| Compound | Symmetry | System | experiment | Method | Remark | Result |
|---|---|---|---|---|---|---|
| La2Co2AlAs | P4mm | - | - | PBE | - | V/N 21.1 Å^3/atom |
| SrC2N2S2 | C2/c | - | a = 9.855, b = 6.629, c = 8.196 Å (diffraction, on the paper's own axes) | PBEsol | - | unit-cell parameter a 9.924 angstrom; b lattice parameter 6.518 angstrom; length of lattice vector c 8.010 angstrom; crystallographic density D_x 2.612 g/cm³; average distance from each atom to its closest neighbor 1.520 angstrom; conventional unit cell angle β 90.77 deg |
| ordered GaP0.75As0.25 | Amm2 | uniaxial strain ∥ [100]: +1.5% | - | PBEsol | doubtful | static dielectric constant 13.4 |
| tantalum pentoxide | Pmm2 | - | Ta2O5 (phase not stated): density 8.2 g/cm³ (printed as specific gravity) | LDA | - | unit-cell parameter a 3.813 angstrom; b lattice parameter 7.243 angstrom; length of lattice vector c 6.160 angstrom; crystallographic density D_x 8.626 g/cm³; average distance from each atom to its closest neighbor 1.925 angstrom; shortest bond length from Ta to its first coordination sphere 1.912 angstrom |
| SbVTe4 | - | sheet, -1.5% uniaxial strain in its plane, at right angles to a shortest lattice vector | - | PBE | - | theoretical E_g 0.00 eV |
| MgBr2 | P42/mnm | - | MgBr2 (P-3m1): band gap 8.2 eV | LDA (VWN) | - | theoretical E_g 2.93 eV |
| VCrS4 | P-6m2 | cell parameters taken from MoCrS4 | - | optB86b-vdW | - | net magnetic moment μ 0.13 μB/atom |
| V2SSe2 | P-3m1 | at 2 GPa | - | PBE+D3(BJ) | doubtful: the run may have ended in a false, metastable or unconverged electronic or spin state | unit-cell parameter a 3.467 angstrom; length of lattice vector c 9.776 angstrom; crystallographic density D_x 4.762 g/cm³; average distance from each atom to its closest neighbor 2.262 angstrom; shortest bond length from S to its first coordination sphere 2.157 angstrom; longest S bond length in the first coordination shell 2.157 angstrom |
| Ge7Si5 | R3 | - | - | PET-OMat-S (machine-learned potential) | - | V/N 22.2 Å^3/atom |
| YAlN2 | P-6m2 | - | - | r²SCAN0 | - | theoretical E_g 2.35 eV |
| ordered In0.5Ga0.5N | P3m1 | - | In0.5Ga0.5N (alloy, wurtzite, P63mc): band gap 1.75 eV (film, 295 K, optical absorption) | PBE | - | theoretical E_g 0.20 eV |
| magnesium germanium nitride | R-3m | +1% (0001) biaxial strain | - | MACE-MPA-0+D3(BJ) (machine-learned potential) | - | V/N 9.8 Å^3/atom |
| Pb3HfZr2O9 | Cmmm | - | - | SevenNet-0 (machine-learned potential) | without LO-TO splitting | highest optical phonon frequency at Γ 785 cm^-1 |
| In3GaTe4 | I422 | - | - | LDA | doubtful: it includes the strain energy of another functional's geometry | ΔE_f -0.16 eV atom⁻¹ |
| Hg8S2Se3Te3 | Pm | - | - | PBEsol | - | V/N 29.4 Å^3/atom |
| FeNi2 | I4/mmm | - | - | PBEsol | - | DOS near E_F (about ±0.2 eV) 0.844 states/eV per atom; mean Fermi velocity ⟨v_F⟩ 3.607 10⁵ m/s; spin polarization near the Fermi level -57.23 %; maximum spin magnetic moment on a single atom 2.644 μ_B |